Computed values

[r2SCAN] TiAl (titanium aluminide) (space group No. 166): average volume per atom = 16.6 Å³ per atom
[PET-OMAD-S (machine-learned potential)] LiCaAgAl (space group F-43m): average volume per atom = 19.3 Å³ per atom
[r2SCAN] Sr2PbNbO6 (space group P4/mmm): mean density of states in a window of roughly ±0.2 eV centred on E_F = 0.053 states/eV per atom
[PBE] ZnHg2Pd (space group No. 25), +3% biaxial strain in the (001) plane, other dimensions held: mean density of states in a window of roughly ±0.2 eV centred on E_F = 0.363 states/eV per atom
[PBEsol] ferberite (iron tungstate), +0.75% shear strain between [100] and [010]: average nearest-neighbor distance ⟨d_NN⟩ = 1.895 Å, shortest center-to-vertex distance in the Fe coordination polyhedron = 2.037 Å, longest center-to-vertex distance in the Fe coordination polyhedron = 2.071 Å
[AM05+U] defect chalcopyrite cadmium indium selenide: theoretical smallest direct gap = 0.947 eV [experiment: smallest direct gap = 1.49 eV (β, absorption edge)]
[PBEsol] InGaAsSb (space group Pmm2): longest center-to-vertex distance in the Sb coordination polyhedron = 2.775 Å
[PBE] Cu3TeS3Cl (space group No. 160), +1.6% biaxial strain in the (0001) plane: E(ε) − E(0) = 2.919 meV atom⁻¹, average in-plane stress (tensile positive) = 1.517 GPa
[EAM (force field)] MoW5 (space group No. 65), -3% uniaxial strain along [100]: average volume per atom = 15.6 Å³ per atom
[PET-OMat-S (machine-learned potential)] W2SrBaO6 (space group No. 225): compression modulus = 151 GPa
[LDA] Pd8In2Se (space group P4/mmm): mean density of states in a window of roughly ±0.4 eV centred on E_F = 0.357 states/eV per atom
[PBE] CaSb2TiS6 (space group R3) (remark: doubtful): average electron effective mass = 1.55 m_e
[PBE] ZrSi5N8 (space group Pm): hole effective mass (harmonic mean over directions) = 1.205 m_e
[vdW-DF-C09] NbTaLi2O6 (space group No. 146) (remark: doubtful): average electron effective mass = 1.30 m_e
[rev-vdW-DF2] MoW3SSe7 (space group No. 156), -1% biaxial strain in the (0001) plane: hole effective mass (harmonic mean over directions) = 1.142 m_e, E(ε) − E(0) = 3.082 meV atom⁻¹, average in-plane stress (tensile positive) = -2.381 GPa
[PBE] Nb2CO2, sheet, -1% biaxial strain in its plane: mean density of states in a window of roughly ±0.2 eV centred on E_F = 0.207 states/eV per atom, E(ε) − E(0) = 4.122 meV atom⁻¹, avg. in-plane σ_2D (tension > 0) = -3.903 N/m
[r2SCAN] Ba2OsAlO6 (space group Fm-3m) (remark: not the ground state): ΔE_f = -2.54 eV per atom
[LDA] FeSrCO2 (space group No. 123), +2.4% biaxial strain in the (100) plane: average volume per atom = 11.3 Å³ per atom
[PBE+U] Fe2KCs2O4 (space group No. 9): maximum local spin moment = 4.190 μ_B
[AM05] CuCoHf2 (space group No. 123), on the lattice of Ti2CoCu: mean density of states in a window of roughly ±0.2 eV centred on E_F = 0.713 states/eV per atom, mean carrier speed at the Fermi energy = 4.670 10⁵ m/s, maximum local spin moment = 0.000 μ_B
[LDA] MnFePtNi (space group Cmmm), at 1.5 GPa (remark: doubtful): magnetization M = 0.81 μB per atom
[HSE06@PBE] ordered Hf0.5Zr0.5O2 (space group No. 65), +1.6% uniaxial strain along [001]: theoretical smallest direct gap = 5.660 eV
[PET-OMat-S (machine-learned potential)] LaTiAl2O6 (space group R32): average volume per atom = 10.5 Å³ per atom
[PBEsol] AgTi2 (space group No. 139): mean density of states in a window of roughly ±0.2 eV centred on E_F = 0.760 states/eV per atom, mean carrier speed at the Fermi energy = 3.243 10⁵ m/s
[PET-MAD-S 1.6 (machine-learned potential)] Zr2N2O (space group No. 139), at 1.5 GPa: average volume per atom = 17.6 Å³ per atom
[PBEsol] TiGe2O6 (space group No. 5), +1.5% uniaxial strain along [001]: longest center-to-vertex distance in the Ge coordination polyhedron = 1.761 Å, average transverse strain = -0.206 %
[r2SCAN] MgTiO3 (magnesium titanate) (space group No. 12): theoretical smallest direct gap = 3.316 eV [experiment: MgTiO3 (geikielite, R-3): band gap = 3.7 eV]
[r2SCAN] Ge3Si (space group C2/m), +2% uniaxial strain along [001]: average volume per atom = 22.4 Å³ per atom
[mBJ] In2BP2As (space group Imm2): average electron effective mass = 0.35 m_e
[rev-vdW-DF2] MgCuO2 (space group P4mm), at 4 GPa: average volume per atom = 11.9 Å³ per atom
[optB88-vdW] AlB2-type titanium diboride (space group No. 191) (remark: doubtful: it includes the strain energy of another functional's geometry): ΔE_f = -1.09 eV per atom [experiment: formation enthalpy = -323.9 kJ/mol]
[GFN1-xTB (tight binding)] AlGaInP3 (space group No. 8): average volume per atom = 23.1 Å³ per atom